First-principles data

With HSEsol, we obtain for the (001) surface plane of Br2Po2Th (C2/m) (13.5 Å thin film) an EA of 5.08 eV. With HSE06+D3, we obtain for a 2D sheet of HTe2V (R3m) (thickness of 2 layers) an EA of 3.80 eV. Calculations on the (010) surface of Cs2BaI4 (C2/m) (5.1 Å film) with r2SCAN+D4 yield an EA of 1.68 eV. Calculations on the (10-10) surface plane of strontium monotelluride (P63/mmc) (4.0 Å thin film) with DFT (LDA) yield an EA of 3.13 eV. As measured, SrTe (Fm-3m) has an electron affinity of 2.4 eV (temperature dependence of conductivity and thermionic emission). With DFT (r2SCAN), we obtain for the (100) surface plane of Cd4HgS4Te (Imm2) (8.5 Å thin film) an EA of 4.32 eV. With mBEEF, we obtain for a thin film exposing the (11-20) face of barium fluorotitanate (slab thickness of about 7 Å) an EA of 4.57 eV. Calculations on the (11-20) surface plane of AsAuSr (P-6m2) (4.4 Å thin film) with hybrid DFT (HSE06) yield an EA of 2.80 eV. Calculations on the (110) surface of AuAlS2 (P2/c) (6.3 Å film) with DFT-PBEsol yield an EA of 4.26 eV. With DFT (r2SCAN), we obtain for the (100) surface plane of HgS2Zr (C2/c) (12.4 Å thin film) (remark: doubtful) an EA of 5.09 eV. With r2SCAN+rVV10, we obtain for a 2D sheet of Br3CaTl (P21/m) (1L) an EA of 2.45 eV. With HSEsol, we obtain for Sn substituting for Ga (next to 1 Ga and 3 Te) in a sheet of Ga2TeS (1 in 18) (remark: doubtful) an EA of 3.74 eV. Calculations on the (100) surface plane of barium zinc oxide (Pna21) (12.6 Å thin film) with MS0 yield an EA of 0.72 eV. With hybrid DFT (HSE06), we obtain for the (100) surface plane of Hg3STe2 (Imm2) (11.2 Å thin film) an EA of 4.43 eV. With N12, we obtain for the (100) surface plane of BeHgTe5Zn3 (Imm2) (6.4 Å thin film) an EA of 3.44 eV. Calculations on a 2D sheet of S10Sn3V2 (C2/m) (thickness of 2 layers) with r2SCAN+D3(BJ) yield an EA of 6.33 eV. Calculations on a thin film exposing the (11-20) face of As2HfMg (film thickness ~8 Å, plane indexed on the ordered lattice) with TASK yield an EA of 3.83 eV. Calculations on the (11-20) surface of CsTlTe (P3m1) (14.9 Å film) with DFT-PBEsol yield an EA of 2.03 eV. Calculations on a thin film exposing the (010) face of yttrium monoaluminate (~11 Å thick, indexed on the ordered crystal's axes, outermost O replaced by S) with optB86b-vdW yield an EA of 4.48 eV. With HSE12s, we obtain for a sheet of KSnFBr2 (P21/m) (1 layer) an EA of 2.53 eV. With hybrid DFT (HSE06), we obtain for the (101) surface plane of Br4Cl2PdRb2 (I4/mmm) (5.9 Å thin film) an EA of 4.92 eV. With optPBE-vdW, we obtain for the (010) surface plane of As4Ga2In3P (Cm) (4.2 Å thin film) an EA of 3.73 eV. With hybrid DFT (HSE06), we obtain for the (010) surface plane of AsGaInSb (Cm) (8.6 Å thin film) an EA of 3.65 eV. Calculations on the (100) surface plane of Cd2CuInS4 (I-42m) (8.5 Å thin film) with hybrid DFT (HSE06) yield an EA of 3.65 eV. Calculations on the (010) surface of Cd3Zn2S3Te2 (Cm) (8.3 Å film) with DFT (r2SCAN) yield an EA of 3.74 eV. With r2SCAN+D3(BJ), we obtain for the (100) surface plane of InN6Sc2Y3 (C2/m) (15.0 Å thin film) an EA of 2.62 eV. Calculations on the (010) surface plane of Ca5MnP4 (Cm) (8.1 Å thin film) with DFT (r2SCAN) (remark: not the ground state) yield an EA of 3.05 eV. Calculations on a 2D sheet of MoS4W with hybrid DFT (HSE06) yield an EA of 3.94 eV. Calculations on the (010) surface of β-B2O3 (Cmc21) (6.9 Å film) with HISS yield an EA of 0.58 eV. With AM05, we obtain for the (100) surface of In2W3O12 (Pbcn) (13.5 Å film) an EA of 4.30 eV. Calculations on the (11-20) surface of Pb4SnSSe4 (R3m) (4.3 Å film) with revTPSS yield an EA of 3.12 eV. Calculations on a sheet of AgBSe2 with DFT-PBEsol yield an EA of 4.23 eV. Calculations on the (100) surface plane of Ag2GeHgSe4 (I-42m) (11.8 Å thin film) with hybrid DFT (HSE06) yield an EA of 5.01 eV.